Simulation summary

Formula; Space group; System; Theory; Remark; Result; expt.
NbO2; Pa-3; -; r2SCAN meta-GGA; -; density of states within about 0.4 eV of the Fermi energy 0.800 states/eV per atom; -
C8H2F4Se4; C2/m; P = 4.5 GPa; HSE06+D3; -; electron effective mass m* 1.62 m₀; -
SrCuTeO6; P-31c; +2.4% equibiaxial strain in (0001), other strain components zero; DFT (PBEsol); -; "density of states within about 0.4 eV of the Fermi energy 0.515 states/eV per atom; E(ε) − E(0) 12.15 meV/atom; half-trace of the in-plane stress tensor (compression negative) 6.062 GPa"; -
AuAgPd2In2; P3m1; -; DFT (PBEsol); -; cell volume per atom 17.1 Å3/atom; -
Sc4BSb2; I4/mmm; -2% biaxial strain in the (100) plane; r2SCAN meta-GGA; -; "density of states within about 0.2 eV of the Fermi energy 0.629 states/eV per atom; E(ε) − E(0) 11.65 meV/atom; half-trace of the in-plane stress tensor (compression negative) -4.413 GPa"; -
C12H12N2Te2; P-1; uniaxial strain ε = +1.2% along [001]; HSE06+D3(BJ); doubtful; directional harmonic mean hole mass ⟨1/mh*⟩⁻¹ 1.351 m₀; -
Pt2AuAl; P4/mmm; -; DFT (PBEsol); -; "density of states within about 0.2 eV of the Fermi energy 0.258 states/eV per atom; VRH shear modulus G 58.21 GPa; Hill-averaged Young's modulus 160.0 GPa; elastic stiffness coefficient c11 313.0 GPa; elastic stiffness coefficient c12 138.9 GPa; elastic stiffness coefficient c13 187.4 GPa"; -
rokühnite (H4FeO2Cl2); -; uniaxial strain ε = -1.5% along [001]; DFT (PBEsol); -; cell volume per atom 11.7 Å3/atom; unstrained H4FeO2Cl2 (C2/m): volume 12.57 Å³/atom (diffraction)